formula, symmetry, case, method, remark, result, experiment
SnO2, -, "2D form, uniaxially strained in-plane by +2%, normal to a shortest lattice vector, remaining dimensions unchanged", PBEsol, -, avg. NN distance r_NN 2.097 angstrom; distance between the outermost atomic planes 1.978 angstrom; minimum first-shell coordination distance d_min of Sn 2.097 angstrom; longest Sn–neighbour distance in the first coordination sphere 2.121 angstrom, -
MgZnO2, #115, -0.75% biaxial strain parallel to (001), r²SCAN, without LO-TO splitting, highest optical phonon frequency at Γ 547 cm^-1, -
W2Mo2S5Se3, #6, under uniaxial strain of -2.4% in the [100] direction, GFN1-xTB (tight binding), -, elastic strain energy 5.485 meV atom⁻¹; uniaxial stress σ (positive in tension) -4.168 GPa, -
ScAlN2, #166, -, WC, -, computed smallest valence-to-conduction band gap at the same k-point 1.481 eV, -
Cr3MnSe4, #10, under uniaxial strain of +1.2% in the [100] direction, RPBE, -, total magnetic moment per atom 0.1 Bohr magnetons per atom, -
VSnS4, #164, fixed VSnSe4 cell, LDA, -, DOS near E_F (about ±0.4 eV) 0.512 states/eV per atom; spin polarization near the Fermi level 83.26 %; largest local spin magnetic moment μ_spin 1.525 μ_B, -
HoNi2Al3, P6/mmm, -, PBE, -, atomic volume 16 Å3/atom, -
Sr2HfSnO6, #87, -, HSE03, -, computed VBM–CBM gap 5.3 eV, -
MgAgC2, P-6m2, at 6 GPa, LDA, -, DOS near E_F (about ±0.2 eV) 0.279 states/eV per atom; average Fermi velocity 8.080 10⁵ m/s, -
VCl2, #12, -1% biaxial strain parallel to (001), LDA, -, total magnetic moment per atom 0.0 Bohr magnetons per atom, -
Al3InN4, #8, under uniaxial strain of -0.75% in the [010] direction, r²SCAN, -, effective mass of electrons 0.26 m_0, -
HfSiO4, #109, -, PBE, -, computed VBM–CBM gap 3.4 eV, HfSiO4 (amorphous): band gap 6.0 eV
CsMgBi, #129, -, PBEsol, -, atomic volume 37 Å3/atom, -
Sn3S2Se4, #12, "+1.5% (100) biaxial strain, out-of-plane dimension fixed", PBE+D3(BJ), -, elastic strain energy 3.169 meV atom⁻¹; average in-plane stress (tensile positive) 1.502 GPa, -
La2NiMnS6, #225, P = 7.5 GPa, PBEsol, -, total magnetic moment per atom 0.3 Bohr magnetons per atom, -
PdNi3Ge2Si2, #6, "+1.5% (010) biaxial strain, out-of-plane dimension fixed", MACE-MPA-0 (machine-learned potential), -, elastic strain energy 5.648 meV atom⁻¹; average in-plane stress (tensile positive) 4.271 GPa, -
TlY2CuS4, #63, -, PBE, -, effective mass of electrons 0.59 m_0, -
LiMgF3, #221, -, LDA, -, atomic volume 9 Å3/atom, -
Ga2AlSb3, #156, -, PBEsol, -, ρ 5.105 g cm⁻³; avg. NN distance r_NN 2.650 angstrom; lattice constant a 4.340 angstrom; cell length c 10.60 angstrom; mean distance d_avg of the 4 nearest atoms from the Sb site 2.655 angstrom, -
PbCdGeS4, I-4, +2.4% biaxial strain in the (001) plane, PBE, -, elastic strain energy 2.871 meV atom⁻¹; average in-plane stress (tensile positive) 0.671 GPa, -
Mn2SnTiO6, #146, -, PBEsol, -, harmonic mean of the directional hole effective masses 1.420 m_0; largest local spin magnetic moment μ_spin 4.331 μ_B, -
antiperovskite Ti3AlC, -, -, LDA, -, DOS near E_F (about ±0.2 eV) 0.564 states/eV per atom, -
Mg14AlSb, #187, -3.6% biaxial strain parallel to (10-10), PBE, -, cell length c 9.779 angstrom; ρ 2.353 g cm⁻³; avg. NN distance r_NN 3.034 angstrom; minimum first-shell coordination distance d_min of Mg 3.011 angstrom; longest Mg–neighbour distance in the first coordination sphere 3.303 angstrom; strain perpendicular to the (10-10) plane 3.270 %, -
Ti2WAl5, #25, -, revTPSS, doubtful: it includes the strain energy of another functional's geometry, ΔH_f -0.3 eV/atom, -
orthorhombic Ba2SiO4, #62, P = 1.5 GPa, r²SCAN+D3(BJ), -, atomic volume 16 Å3/atom, Ba2SiO4 (Pnma) at ambient pressure: volume 15.84 Å³/atom (diffraction)
In3Ga2AlP6, #8, "ε = +2% along [100], all other strain components zero", r²SCAN, -, avg. NN distance r_NN 2.428 angstrom; minimum first-shell coordination distance d_min of Ga 2.380 angstrom; longest Ga–neighbour distance in the first coordination sphere 2.447 angstrom, -
SnPbO2, P4mm, -1.5% biaxial strain in the (001) plane, r²SCAN+rVV10, -, elastic strain energy 4.523 meV atom⁻¹; average in-plane stress (tensile positive) -2.544 GPa, -
In3BN4, #156, -, GFN1-xTB (tight binding), without LO-TO splitting, highest optical phonon frequency at Γ 1010 cm^-1, -
Au3NbSe4, #215, -, PBE, doubtful, ε_s 9, -
α-LiBi, -, P = 4 GPa, PBE+D3, without LO-TO splitting, highest optical phonon frequency at Γ 306 cm^-1, -
CaSrTi2O6, #99, +3% biaxial strain parallel to (001), PBE, -, lattice constant a 4.009 angstrom; cell length c 7.764 angstrom; ρ 4.250 g cm⁻³; avg. NN distance r_NN 2.078 angstrom; minimum first-shell coordination distance d_min of Sr 2.712 angstrom; longest Sr–neighbour distance in the first coordination sphere 2.931 angstrom, -
SnO, -, sheet, PBE, -, lattice constant a 3.834 angstrom; avg. NN distance r_NN 2.249 angstrom; distance between the outermost atomic planes 2.354 angstrom; minimum first-shell coordination distance d_min of O 2.249 angstrom; longest O–neighbour distance in the first coordination sphere 2.249 angstrom, -